Calculations on α-cristobalite SiO2 (#92) with r²SCAN (remark: doubtful: it includes the strain energy of another functional's geometry) yield a heat of formation of -3.05 eV atom⁻¹. Measurements on it find a formation enthalpy of -908.3 kJ/mol (298 K).

Calculations on CoPt2Ni (#47) ((100) biaxial strain, ε = -1.5%) with revPBE yield a computed energy band gap of 0.00 eV.

With LDA, we obtain for AlGa2N3 (#156) a B0 of 206 GPa.

With GGA-PBE, we obtain for V2ReRu (#225) (fixed Ta2ReRu cell) a density of states within about 0.2 eV of the Fermi energy of 1.213 states/eV per atom, a Fermi-surface average of vF of 2.384 10⁵ m/s and a max. atomic spin moment ms of 0.099 μB.

With LDA, we obtain for a 2D form of InSbSe2Te a mean nearest-neighbour distance of 2.774 angstrom, a z_max − z_min of the atomic positions of 6.964 angstrom, an a of 4.021 angstrom, a unit cell dimension b of 6.936 angstrom and a ⟨dNN⟩ (In site, 6-fold coordination) of 2.878 angstrom.

With r²SCAN, we obtain for Ge2Sb2S5 (Cm) (+2% biaxial strain in the (001) plane) (remark: doubtful: the cells may differ in a second way, such as a distortion that only some of them made, so their differences needn't come from the stated change) a computed lowest direct bandgap of 0.451 eV.

Calculations on Nb4Cr4CN3 (#38) (strained +4.5% in shear between [100] and [010]) with GGA-PBEsol yield a mean nearest-neighbour distance of 2.032 angstrom, a minimum distance from Nb to its nearest neighbors of 2.090 angstrom and a maximum distance from Nb to its first-shell neighbors of 2.282 angstrom.

With MACE-MPA-0 (machine-learned potential), we obtain for TaWTi6C8 (#10) (uniaxially strained by -2.25% along [010]) an elastic strain energy of 8.205 meV per atom and a uniaxial tensile stress (negative in compression) of -11.46 GPa.